Calculated properties

compound & symmetry & case & functional & theoretical VBM–CBM gap [eV] & lab value \\
\hline
tetragonal Sn4CuCo & P4/mmm, tetragonal & - & HSE06 & 0.00 & - \\
cubic AlAgAuY & F-43m, cubic & using the YAuAgIn cell parameters & PBEsol & 0.00 & - \\
monoclinic Mo2YLaN6 & Pm, monoclinic & under uniaxial strain of +1.2% in the [001] direction & HSE06 & 2.21 & - \\
orthorhombic GeTiO4 & Cmmm, orthorhombic & using the GeSiO4 cell parameters & r2SCAN & 2.02 & - \\
Hf2Zr3TiN6 & P-62m & - & r2SCAN & 0.00 & - \\
trigonal In4P2AsSb & P3m1, trigonal & - & LDA & 0.00 & - \\
hexagonal AlLaGe & P6/mmm, hexagonal & using the LaGaGe cell parameters & PBEsol & 0.00 & unstrained AlLaGe (I41md): band gap = 0 eV (a metal, no gap) \\
trigonal Ba3P2 & P-3m1, trigonal & - & LAK & 0.80 & - \\
rhombohedral ZnYAsS & R-3m, rhombohedral & - & DD-RSH-CAM & 1.09 & - \\
tetragonal Al2Mn2YC & P4/mmm, tetragonal & - & LDA & 0.00 & - \\
Ag2Cu4AsPS8 & Pm & - & r2SCAN0 & 2.75 & - \\
Al2InP3 & P6322 & - & HSE06 & 0.00 & - \\